FeNiTe2 (P-3m1) was studied in PBEsol, where its formation energy from the elements equals -0.10 eV atom⁻¹.
hafnium(IV) silicate (F-43m) was studied in PBEsol, where its formation energy from the elements equals -3.12 eV atom⁻¹. As measured, HfSiO4 (I41/amd) has a formation enthalpy of -2050 kJ/mol (powder, 298 K, drop solution calorimetry).